Simulation summary

PET-MAD-S 1.6+D3(BJ) (machine-learned potential) gives InTe (R3m, No. 160) a volume of 35.2 Å³/atom. In experiments on InTe (Fm-3m), the volume is 29.22 Å³/atom (diffraction). DFT (LDA) gives Hg2GeSe4 (Fmm2) a volume of 26.6 Å³/atom. Measurements on Hg2GeSe4 (I-4) find a volume of 25.87 Å³/atom (150 K, diffraction). SevenNet-l3i5 (machine-learned potential) gives ordered Cd<sub>0.8</sub>Hg<sub>0.2</sub>Te (Imm2, No. 44) (+0.5% uniaxial strain along [100]) a volume of 36.6 Å³/atom. PET-OMat-S (machine-learned potential) gives Fe<sub>5</sub>CoB<sub>6</sub> (Amm2, No. 38) a volume of 7.9 Å³/atom. DFT (PBE) gives LaCr<sub>2</sub>Cu<sub>4</sub> (I4/mcm, No. 140) a volume of 16.8 Å³/atom. DFT (LDA) gives Ti<sub>2</sub>AgIn (P4mm, No. 99) a volume of 17.0 Å³/atom. DFT (LDA) gives MgSnO2 (Pmm2) (Pmm2 order with 67% unlike pairs) a volume of 16.1 Å³/atom. DFT (PBE) predicts that Cs<sub>2</sub>GeF<sub>6</sub> (Fm-3m, No. 225) has a volume of 21.5 Å³/atom. Experimentally, it has a volume of 20.18 Å³/atom (diffraction). DFT (r2SCAN) gives Li<sub>3</sub>SrAlTe<sub>4</sub> (P-43m, No. 215) a volume of 31.6 Å³/atom. GFN1-xTB (tight binding) predicts that ordered Si<sub>0.5</sub>Ge<sub>0.5</sub> (Cm, No. 8) (at 1 GPa) has a volume of 22.8 Å³/atom. MACE-MPA-0+D3(BJ) (machine-learned potential) predicts that Cu<sub>2</sub>InGaO<sub>4</sub> (P2/m, No. 10) has a volume of 12.6 Å³/atom. SevenNet-l3i5 (machine-learned potential) predicts that PdPt<sub>3</sub>SiGe<sub>3</sub> (Pm, No. 6) has a volume of 16.5 Å³/atom.